Calculated properties

Within DFT (LDA), ScPb (No. 63) is found to have an average volume per atom of 23.6 Å3/atom.
Within DFT-HSE06, Al₄As₃Sb (No. 160) is found to have an average volume per atom of 24.5 Å3/atom.
Within DFT-PBEsol, Mg₂CuSi₂ (No. 127) is found to have an average volume per atom of 16.3 Å3/atom.
TaNb₇Pt₄ (No. 107) was studied in DFT-PBEsol, where its average volume per atom equals 16.8 Å3/atom.
Hf2Sn (Cmmm) was studied in r²SCAN+rVV10, where its average volume per atom equals 21.3 Å3/atom.
NaAgTe (No. 129) was studied in DFT-HSE06, where its average volume per atom equals 25.8 Å3/atom.
Within mBEEF, L10 CoPd (remark: not the ground state) is found to have an average volume per atom of 13.4 Å3/atom.
Hf₂ZnN (No. 194) (at 6 GPa) was studied in SCAN+rVV10, where its average volume per atom equals 14.6 Å3/atom.
Within DFT-r2SCAN, MgZn4S4Se (R3m) is found to have an average volume per atom of 20.8 Å3/atom.
Al5P3Sb2 (R3m) (-3% biaxial strain in the (10-10) plane) was studied in HISS+SOC, where its average volume per atom equals 22.6 Å3/atom.
Ge₄C (No. 160) was studied in r²SCAN+SOC, where its average volume per atom equals 18.4 Å3/atom.
Within r²SCAN+D4, Bi₂Se₂IBr (No. 6) (+2.4% uniaxial strain along [001]) is found to have an average volume per atom of 34.5 Å3/atom.
TaZr3 (Pmm2) was studied in SOGGA, where its average volume per atom equals 20.9 Å3/atom.
Within DFT-HSE06, Li₂ThGeSeS₃ (No. 6) is found to have an average volume per atom of 22.1 Å3/atom.
Within rVV10, BiRhI₆ (No. 5) is found to have an average volume per atom of 38.7 Å3/atom.
Within spline MEAM (force field), silicon (Si) (No. 206) is found to have an average volume per atom of 17.2 Å3/atom. When it is measured, the volume is 18.26 Å³/atom (diffraction).
ZrReSi (No. 189) was studied in DFT (LDA), where its average volume per atom equals 15.6 Å3/atom.
Within DFT-HSE06, LiInMn₂Sn₂ (No. 74) is found to have an average volume per atom of 22.5 Å3/atom.
GaAl₅N₅As (No. 8) was studied in rVV10, where its average volume per atom equals 12.5 Å3/atom.
Within AM05, chromium disilicide (CrSi₂) (No. 70) (+3% biaxial strain in the (001) plane) is found to have an average volume per atom of 12.0 Å3/atom. Experimentally, unstrained CrSi2 (P6422) has a volume of 12.02 Å³/atom (diffraction).
Hf₂SnSSe₅ (No. 8) was studied in rVV10, where its average volume per atom equals 25.9 Å3/atom.
β-beryllium nitride was studied in r²SCAN+D4, where its average volume per atom equals 6.7 Å3/atom. Experimentally, Be3N2 (Ia-3) has a volume of 6.75 Å³/atom (diffraction).
Y₄Pt₃Pd (No. 123) was studied in DFT-HSE06, where its average volume per atom equals 21.2 Å3/atom.
SrPtPdGa₂ (No. 119) was studied in PET-OMAD-S (machine-learned potential) (remark: doubtful: it relaxed to a cell whose proportions differ from the given one's by over 8%), where its average volume per atom equals 19.6 Å3/atom.
Within SevenNet-l3i5 (machine-learned potential), Li₂CdSnSe₄ (No. 121) is found to have an average volume per atom of 27.1 Å3/atom. As measured, Li2CdSnSe4 (Pna21) has a volume of 25.80 Å³/atom (293 K, diffraction).
K₂TiNbO₆ (No. 225) was studied in MACE-MPA-0 (machine-learned potential), where its average volume per atom equals 12.9 Å3/atom.
Within SCAN+rVV10, silica (SiO₂) (No. 182) is found to have an average volume per atom of 15.5 Å3/atom. Experiment gives SiO2 (P3221) a volume of 12.56 Å³/atom (diffraction).
K2S (Fm-3m) was studied in PET-OMAD-S (machine-learned potential), where its average volume per atom equals 32.9 Å3/atom. When it is measured, the volume is 33.65 Å³/atom (diffraction).
Within LAK, GeSiN₂O (No. 8) is found to have an average volume per atom of 13.1 Å3/atom.
Within TM, Ti₄S₅ (No. 87) is found to have an average volume per atom of 16.0 Å3/atom.
Within DFT-HSE06, HfPd (No. 129) is found to have an average volume per atom of 18.3 Å3/atom.
Within PET-OMAD-S+D3(BJ) (machine-learned potential), As2SSe2 (R-3m) is found to have an average volume per atom of 20.3 Å3/atom.